formula & symmetry & system & method & remark & result & observed \\
\hline
colquiriite-type LiCaVF$_{6}$ & - & - & HSE06 & the magnetic order is undecided & largest atomic moment 1.55 μB; magnetisation 0.21 T; lead of parallel spins over the best other order 0.0 meV per magnetic atom & - \\
Zr$_{4}$Co$_{2}$In$_{4}$Ga & P2/m & - & r²SCAN & - & density 7.76 g/cm³; energy above competing phases 33 meV/atom; cohesive energy 4.47 eV/atom; states at Fermi level 0.35 per eV per atom & - \\
NbNiAs & Pnma & - & r2SCAN+rVV10 & - & magnetic moment 0.00 μB per atom & - \\
Pd$_{2}$SeI$_{2}$ & I4$_{1}$/amd & - & optB86b-vdW & - & density 5.27 g/cm³; energy above competing phases 86 meV/atom & - \\
(111) Fe$_{13}$Ge$_{2}$ surface & C2/m & - & r²SCAN & - & surface energy 2.29 J/m² & - \\
HfZr2Rh3 & P-3m1 & (10-12) surface & PBEsol & - & surface energy 1.61 J/m² & - \\
Cs$_{3}$BAs$_{2}$ & C2/c & - & r2SCAN+rVV10 & - & bulk modulus 16 GPa & - \\
Ta4ZnB & P4/mcc, tetragonal & compare: mixture & PBEsol against the same mixture relaxed again & - & energy in PBEsol above the mixture of its competing phases 11 meV per atom & - \\
VCo2Ni & R-3m & - & r²SCAN & - & density 8.69 g/cm³; energy above competing phases 14 meV/atom; cohesive energy 4.81 eV/atom; states at Fermi level 0.61 per eV per atom & - \\
Ti$_{3}$Cu$_{2}$O & P4$_{1}$32 & - & r2SCAN+DMFT at 600 K with a fixed double counting & - & magnetic ions' share of the states at the poorer edge of the gap by DMFT, taken as 0 if there is no gap or a wide band sets it 0.00 % & - \\
nickel & - & - & r²SCAN & - & magnetic moment 0.74 μB per atom & saturation moment per atom 0.606 μB (extrapolated to 0 K) \\
MnP-type platinum silicide & - & - & r²SCAN & - & formation energy -0.69 eV per atom & formation enthalpy -120 kJ/mol (298.15 K) \\
LiCuIn2Se4 & I-4 & (211) surface & r²SCAN & - & surface energy 0.57 J/m² & - \\
Ba3P2O6 & P-1 & - & r²SCAN & - & volume 18.1 Å³ per atom & - \\
(230) SiI$_{2}$Br surface & Pnma & - & r2SCAN+rVV10 & - & surface energy 0.11 J/m² & - \\
SrZrSe3 & Pnma & - & AMSET (on r2SCAN's bands) & - & mobility of electrons in the cell 18.0 cm²/(V s); mobility of holes in the cell 28.2 cm²/(V s) & - \\
YScSi & I4/mmm & - & derived from VASP (r2SCAN) and from the RPA on formation and cohesion (on r2SCAN's orbitals) & - & excess of the RPA's formation energy over the functional's 0.036 eV per atom & - \\
(110) MgAgBi surface & F$\bar{4}$3m & - & r2SCAN+rVV10 & - & work function 4.13 eV & - \\
MnFeSi$_{2}$ & P2$_{1}$ & - & r²SCAN & - & largest atomic moment 1.99 μB; magnetisation 0.81 T; size of the spin polarisation at Fermi level 68 % & - \\
AgMg2AlSe4 & Pmn21 & - & HSE06 & - & computed least direct gap 3.01 eV; computed band gap with spin-orbit coupling 2.93 eV & - \\
Fe$_{17}$O$_{18}$ & P$\bar{1}$ & - & r2SCAN+U & - & density 5.67 g/cm³; energy above competing phases 32 meV/atom & - \\
RbGa$_{3}$ & I$\bar{4}$m2 & - & r²SCAN & - & volume 24.7 Å³ per atom & - \\
Cs$_{2}$Na(CO$_{3}$)F & C2 & - & HSE06 & - & computed band gap 5.48 eV & - \\
La3Cu3Bi4 & I-43d & - & HSEsol & - & computed band gap 0.51 eV & - \\
magnesium metasilicate perovskite & - & - & DD-r2SCANH & - & excess of the least direct gap over the band gap by DD-r2SCANH 0.07 eV & - \\
Zr$_{6}$CoAl$_{2}$ & P$\bar{6}$2m & reaction: uptake_H2 & the RPA on a reaction (on r2SCAN's orbitals) & - & energy given off on taking up H2 by the RPA 1.61 eV per molecule & - \\
Ti$_{5}$NbC$_{5}$ & C2/m & - & r²SCAN & - & bulk modulus 235 GPa & - \\
(101) Bi$_{4}$Ta$_{2}$O$_{11}$ surface & P$\bar{1}$ & - & r²SCAN & - & ionization energy 5.89 eV & - \\
IrAg$_{8}$ & I4/mmm & - & r²SCAN & - & volume 16.8 Å³ per atom & - \\
Li$_{2}$NiO$_{2}$ & P$\bar{3}$m1 & - & r2SCAN+DMFT at 600 K & - & magnetic ions' share of the states at the poorer edge of the gap by DMFT, taken as 0 if there is no gap or a wide band sets it 48 % & - \\
HfWO$_{4}$ & P2/c & - & r²SCAN & - & magnetic moment 0.00 μB per atom & - \\
ferrous oxide & C2/c & - & the RPA on the spins' coupling (on r2SCAN+U's orbitals) & - & lead of parallel spins by the RPA -22 meV per magnetic atom & - \\